{"formula": "Mo6GeSi2", "sg": "P-62m", "xc": "HSEsol", "cell volume per atom [A^3/atom]": 14}
{"formula": "ordered Al0.5In0.5Se", "sg": "P4/mmm", "xc": "PBEsol", "cell volume per atom [A^3/atom]": 22}
{"formula": "VGeW", "sg": "I4mm", "xc": "SevenNet-l3i5 (machine-learned potential)", "cell volume per atom [A^3/atom]": 15}
{"formula": "CaCu4In", "sg": "F-43m", "case": "-0.75% uniaxial strain along [001]", "xc": "PBEsol", "cell volume per atom [A^3/atom]": 15}
{"formula": "MoMgSrBaO6", "sg": "F-43m", "xc": "MS0", "cell volume per atom [A^3/atom]": 13}
{"formula": "Si3C", "sg": "Imm2", "xc": "HSE06", "cell volume per atom [A^3/atom]": 15}
{"formula": "Sc-Ru-Tl compound Sc3Ru2Tl", "sg": "P4/mmm", "xc": "LDA", "cell volume per atom [A^3/atom]": 17}
{"formula": "Ga2In2N3Sb", "sg": "R3m", "xc": "HSE06", "cell volume per atom [A^3/atom]": 17}
{"formula": "W2CSi", "sg": "Pmm2", "xc": "PBEsol", "cell volume per atom [A^3/atom]": 13}
{"formula": "Al3Ga4P3Sb4", "sg": "R3m", "xc": "PBEsol", "cell volume per atom [A^3/atom]": 25}
{"formula": "CsLiHgF6", "sg": "P312", "xc": "MS0", "cell volume per atom [A^3/atom]": 19}
{"formula": "L12 FeNi3", "sg": "Pm-3m", "case": "-2% axial strain in the [110] direction", "lab value": "unstrained FeNi3 (Pm-3m): volume = 11.14 Å³/atom (diffraction)", "xc": "HSE06", "cell volume per atom [A^3/atom]": 11}
{"formula": "strontium bismuth zirconium oxide SrBi2ZrO6", "sg": "R-3", "xc": "PBEsol", "cell volume per atom [A^3/atom]": 16}
{"formula": "rubidium scandium bromide RbSc2Br7", "sg": "Cmmm", "xc": "PET-MAD-S 1.6 (machine-learned potential)", "cell volume per atom [A^3/atom]": 32}
{"formula": "LaLuO3", "sg": "P63/mmc", "xc": "SevenNet-0+D3(BJ) (machine-learned potential)", "cell volume per atom [A^3/atom]": 16}
{"formula": "Y2GeS", "sg": "R-3m", "xc": "r²SCAN", "cell volume per atom [A^3/atom]": 24}
{"formula": "ScAsS", "sg": "P4/nmm", "xc": "PET-OMat-S (machine-learned potential)", "cell volume per atom [A^3/atom]": 18}
{"formula": "ruthenium tungsten oxide Ru3WO8", "sg": "Immm", "xc": "PET-OMAD-S (machine-learned potential)", "cell volume per atom [A^3/atom]": 11}
{"formula": "L12-ordered Pt3Cr", "lab value": "volume = 14.52 Å³/atom (diffraction)", "xc": "MACE-MPA-0 (machine-learned potential)", "cell volume per atom [A^3/atom]": 15}
{"formula": "calcium fluorotitanate", "sg": "R-3", "lab value": "CaTiF6 (R-3m): volume = 16.99 Å³/atom (diffraction)", "xc": "HSE06", "cell volume per atom [A^3/atom]": 18}
{"formula": "ordered Al0.625In0.375", "sg": "Amm2", "xc": "PBEsol", "cell volume per atom [A^3/atom]": 21}
{"formula": "NbSnS2Se2", "sg": "P-1", "xc": "r²SCAN+D3(BJ)", "cell volume per atom [A^3/atom]": 23}
{"formula": "SrPdAg4", "sg": "F-43m", "xc": "PBEsol", "cell volume per atom [A^3/atom]": 19}
{"formula": "strontium lanthanum aluminum nitride SrLa2AlN", "sg": "P4/mmm", "xc": "HSE06", "cell volume per atom [A^3/atom]": 27}